{"compound": "CsMnFeF6", "space_group": "No. 74", "method": "r2SCAN+U", "enthalpy of formation [eV per atom]": -2.90}
{"compound": "ordered Mg0.25Cd0.5Zn0.25Te", "space_group": "No. 82", "method": "HSE06, on the structure from r2SCAN, of the electrons alone, at long wavelengths", "birefringence at the HSE06 level": 0.013, "n (HSE06)": 2.555}
{"compound": "BaSr5O6", "space_group": "C2/m", "method": "r2SCAN+rVV10", "theoretical electronic band gap [eV]": 3.38}
{"compound": "CoP2O6", "space_group": "C2/c", "method": "r2SCAN+U", "remark": "the magnetic order is undecided", "magnetic moment per atom [Bohr magnetons per atom]": 0.17}
{"compound": "MnNiAs", "space_group": "No. 62", "method": "r2SCAN", "calculated density [g/cc]": 7.53, "energy relative to competing phases [meV atom⁻¹]": 15, "atomisation energy per atom [eV per atom]": 3.98, "total density of states (TDOS) at EF [per eV per atom]": 0.24}
{"compound": "CuInSiS4", "space_group": "No. 82", "method": "r2SCAN", "high-frequency dielectric constant ε∞ (r2SCAN)": 6.22}
{"compound": "VPd6Al", "space_group": "No. 123", "method": "PBEsol", "remark": "the magnetic order is undecided", "maximum local magnetic moment [μB]": 0.49, "net magnetization [T]": 0.00, "absolute spin polarisation at the Fermi level [%]": 0.00, "energetic preference for ferromagnetism over the lowest-lying alternative ordering [meV per magnetic atom]": -2}
{"compound": "ordered PbZr0.5Ti0.5O3", "space_group": "No. 107", "method": "r2SCAN with the gap of HSE06, with independent particles", "film extinction coefficient at 532 nm": 0.00, "532 nm refractive index (RI) of the film": 2.48}
{"compound": "chalcopyrite ZnGeP2", "space_group": "No. 122", "method": "r2SCANh", "magnetic moment per atom [Bohr magnetons per atom]": 0.00}
{"compound": "MgZn4Te5", "space_group": "P3m1", "method": "r2SCAN+rVV10", "theoretical EP at the smallest direct gap [eV]": 5.20}
{"compound": "Hf2NS", "space_group": "No. 194", "method": "r2SCAN", "V/N [Å³/atom]": 14.3}
{"compound": "Ba2CuIrO6", "space_group": "I4/m", "method": "r2SCAN", "modulus of rigidity [GPa]": 54, "Young's modulus (Y) [GPa]": 141}
{"compound": "orthorhombic FeGaO3", "space_group": "No. 33", "experiment": "ordered moment 3.9 μB (for Fe, Fe1 site), saturation moment per atom 0.09 μB (orthorhombic Pc2_1n, ceramic, 5 K, vibrating sample magnetometry)", "method": "r2SCAN+U", "maximum local magnetic moment [μB]": 3.88, "net magnetization [T]": 0.00, "energetic preference for ferromagnetism over the lowest-lying alternative ordering [meV per magnetic atom]": -163}
{"compound": "orthorhombic YMnO3", "space_group": "No. 62", "method": "Boltzmann equation in r2SCAN", "remark": "without scattering by spins", "ratio of largest to smallest principal lattice thermal conductivity at 300 K from the phonon Boltzmann equation at the r²SCAN level": 1.40, "300 K lattice thermal conductivity (LTC) in the lowest-κ direction from r2SCAN Boltzmann transport calculations [W m-1 K-1]": 4.97, "average κL at 300 K (BTE, r2SCAN) [W m-1 K-1]": 5.96, "direction-averaged κL (r2SCAN, 300 K, 20 nm grains) [W m-1 K-1]": 3.1}
{"compound": "Y3TeSe3", "space_group": "I4132", "method": "r2SCAN", "V/N [Å³/atom]": 29.4}
{"compound": "BeHgSi2Sb4", "space_group": "No. 82", "method": "r2SCAN", "lattice contribution to the thermal conductivity along a at 300 K (Boltzmann transport, r2SCAN functional) [W m-1 K-1]": 8.07, "b-axis lattice thermal conductivity at 300 K from the Boltzmann transport equation with r2SCAN [W m-1 K-1]": 8.07, "phonon thermal conductivity along the c axis at 300 K from r2SCAN Boltzmann transport calculations [W m-1 K-1]": 5.90, "κ-weighted median phonon MFP (r2SCAN, BTE, 300 K) [nm]": 182.0, "Tr(κL)/3 of the isotopically pure material at 300 K (BTE, r2SCAN functional) [W m-1 K-1]": 7.47, "four-phonon contribution to the total scattering rate of heat-carrying phonons at 300 K (BTE, r2SCAN) [%]": 13.2}
{"compound": "La2SbO", "space_group": "No. 129", "method": "r2SCAN", "enthalpy of formation [eV per atom]": -2.33}
{"compound": "SrY2S4", "space_group": "No. 62", "experiment": "band gap 3.1 eV (orthorhombic)", "method": "HSE06", "theoretical min. direct gap [eV]": 2.71}
{"compound": "La6ZnSi2(110) surface", "space_group": "No. 71", "method": "r2SCAN", "vacuum work function [eV]": 2.88}
{"compound": "LiSb2Te4", "space_group": "No. 166", "method": "r2SCAN+rVV10", "ħω_p,a [eV]": 3.35, "ħω_p,b [eV]": 3.35, "ωp (E ∥ c) [eV]": 2.27, "max. eigenvalue of the ωp tensor [eV]": 3.35}
{"compound": "Cs2ZnZrSe4", "space_group": "No. 70", "method": "Boltzmann equation in r2SCAN+rVV10", "fraction of the phonon thermal conductivity carried by interband tunneling at 300 K (r2SCAN BTE) [%]": 15.86, "ratio of largest to smallest principal lattice thermal conductivity at 300 K from the phonon Boltzmann equation at the r²SCAN level": 5.28, "300 K lattice thermal conductivity (LTC) in the lowest-κ direction from r2SCAN Boltzmann transport calculations [W m-1 K-1]": 0.26, "average frequency-normalised phonon linewidth at 300 K (Boltzmann transport, r2SCAN) [%]": 3.37, "average lattice thermal conductivity at 300 K (r2SCAN+rVV10) [W m-1 K-1]": 0.693}
{"compound": "YV3Co3Sn6", "space_group": "No. 183", "method": "r2SCAN", "calculated density [g/cc]": 8.18, "energy relative to competing phases [meV atom⁻¹]": 74, "atomisation energy per atom [eV per atom]": 4.14, "total density of states (TDOS) at EF [per eV per atom]": 0.41}
{"compound": "NiGeO3", "space_group": "R-3", "method": "Boltzmann equation in the hybrid HSE06", "remark": "without scattering by spins", "anisotropy factor κ_lat(max)/κ_lat(min) at T = 300 K from the BTE with the HSE06 hybrid functional": 1.13, "lattice contribution to the thermal conductivity at 300 K, minimized over direction (Boltzmann equation, HSE06 hybrid functional) [W m-1 K-1]": 15.58, "average lattice thermal conductivity at 300 K from the Boltzmann transport equation (HSE06) [W m-1 K-1]": 16.98, "κl,avg (HSE06, T = 300 K, grain size 20 nm) [W m-1 K-1]": 5.4}
{"compound": "Ag2CdSiSe3S", "space_group": "No. 8", "method": "r2SCAN+rVV10", "theoretical electronic band gap [eV]": 0.89}